Simulation summary

PBEsol+D3(BJ) gives AgGa₆Sn (P4/mmm) a density of states N(E) averaged over approximately E_F ± 0.4 eV of 0.402 states/eV per atom.
r²SCAN predicts that the neutral point defect Va(Sb) (4-fold site) in Sr₂LaRh₄Sb₃ (P4̄m2) (30-atom cell, from the pure elements) has a defect formation energy of 3.2 eV.
HSE06 gives the point defect Sn(Al) (site 1 of 5) in Ti₃Ru₈Al₅ (I4mm) (1 in 10) a density of states N(E) averaged over approximately E_F ± 0.4 eV of 0.455 states/eV per atom.
r²SCAN gives a neutral In vacancy (next to 1 Al, 4 In and 7 Mg) in Mg5In6Al (Immm) (36-atom cell) a mean outward displacement of first-shell atoms from the defect site of -0.065 angstrom and a largest atomic shift in the host crystal of 0.150 angstrom.
r²SCAN gives a neutral Ge-on-Sn antisite (site 3 of 5) in Si6GeSn5 (Cm) (36-atom cell) a density of states N(E) averaged over approximately E_F ± 0.4 eV of 0.083 states/eV per atom.
HSE06 predicts that the point defect Al(Sn) in a sheet of SnAt₂ (1 in 12) has a calculated largest energy gap near the Fermi level of 1.107 eV, a calculated gap between the highest occupied and lowest unoccupied levels of 0.877 eV, a total magnetic moment per cell of 1 Bohr magnetons and a maximum local spin moment of 0.266 Bohr magnetons.
PET-OMat-S (machine-learned potential) predicts that TiRuSi (Pnma) has a volume of 15 Å³/atom. Experimentally, TiRuSi (Ima2) has a volume of 14.16 Å³/atom (diffraction).
vdW-DF2 gives NbS₂ (Cm) a volume of 22 Å³/atom.
r²SCAN gives the neutral point defect Va(Pt) in Nb₃Mo₃PtAl (R3) (32-atom cell, from the pure elements) a defect formation energy of 4.3 eV.
MVS predicts that Cd substituting for Sc (site 3 of 4) in YSc4InN6 (P3m1) (1 in 12) has a calculated largest energy gap near the Fermi level of 1.435 eV and a calculated gap between the highest occupied and lowest unoccupied levels of 0.000 eV.
PBEsol gives the point defect Ru(In) (next to 4 P) in In₃Al₃P₅Sb (Pm) (1 in 6) (remark: doubtful) a total magnetic moment per cell of 0.335 Bohr magnetons and a maximum local spin moment of 0.151 Bohr magnetons.
MS0 gives the point defect Nb(W) (next to 6 V and 2 W) in V₃W₅ (Im3̄m) (1 in 20) (remark: doubtful: it includes the strain energy of another functional's geometry) a substitution energy E_sub of 0.3 eV.
PBEsol+D3(BJ) predicts that the LiBeN (001) surface (P2₁/c) (9.4 Å film) (remark: doubtful: it includes the strain energy of another functional's geometry) has a surface formation energy of 3.1 J m⁻².
TPSS predicts that a neutral Y vacancy in YNi3Si2 (P63/mmc) (36-atom cell, from the pure elements) (remark: doubtful: it includes the strain energy of another functional's geometry) has a defect formation energy of 4.9 eV.
vdW-DF3-opt1 gives a 2D sheet of β-TeI (2 layers) a VBM depth below vacuum of 5.9 eV.
LDA predicts that Rh has a density of states N(E) averaged over approximately E_F ± 0.4 eV of 1.316 states/eV per atom.